Simulation summary

rhombohedral Hf2W2C3 [R-3m] was studied in PET-OMat-S (machine-learned potential), where its volume equals 12.8 Å³ per atom.
tetragonal DyBi2O4Cl [P4/mmm] was studied in PBE, where its volume equals 17.3 Å³ per atom. Experiment gives it a volume of 16.52 Å³/atom (diffraction).
Within PBEsol, tetragonal SnSi9 [I-4m2] (uniaxial strain ε = -0.5% along [001]) is found to have a volume of 21.3 Å³ per atom.
HfW3S4O4 [Cmmm] was studied in PBE, where its volume equals 15.2 Å³ per atom.